Calculated properties

hybrid DFT (HSE06) gives monoclinic AlScN2 [C2/m, no. 12] (uniaxial [100] strain of +2%, laterally clamped) a calculated band gap of 1.86 eV. DFT (r2SCAN) predicts that orthorhombic Al4Zn2Lu2SiGe [Amm2, no. 38] (in the La2Zn2Al4SiGe lattice) has a calculated band gap of 0.00 eV. HSEsol predicts that cubic Ti3Te [Pm-3n, no. 223] has a calculated band gap of 0.00 eV. hybrid DFT (HSE06) predicts that monoclinic WZnSe4 [C2/c, no. 15] has a calculated band gap of 0.00 eV. DFT (LDA) gives orthorhombic SrZrO3 (strontium zirconate) [Imma, no. 74] a calculated band gap of 3.46 eV. hybrid DFT (HSE06) predicts that hexagonal Ti2CSi [P63/mmc, no. 194] (+1.5% biaxial strain in (0001), no Poisson relaxation) has a calculated band gap of 0.00 eV. HSE12 gives MgCd3Se2Te2 [Amm2] a calculated band gap of 1.93 eV. hybrid DFT (HSE06) gives Zn2SSe [I-42d] a calculated band gap of 2.84 eV. hybrid DFT (HSE06) predicts that body-centered cubic tungsten has a calculated band gap of 0.00 eV. Experiment gives it a band gap of 0 eV (a metal, no gap). TPSS predicts that trigonal Zr3SnCGe3 [P3m1, no. 156] has a calculated band gap of 0.00 eV. hybrid DFT (HSE06) gives hexagonal Al2FeSi [P63/mmc, no. 194] a calculated band gap of 0.00 eV. DFT (PBEsol) predicts that tetragonal ZrLuGe [P4/nmm, no. 129] (in the ScZrGe lattice) has a calculated band gap of 0.00 eV.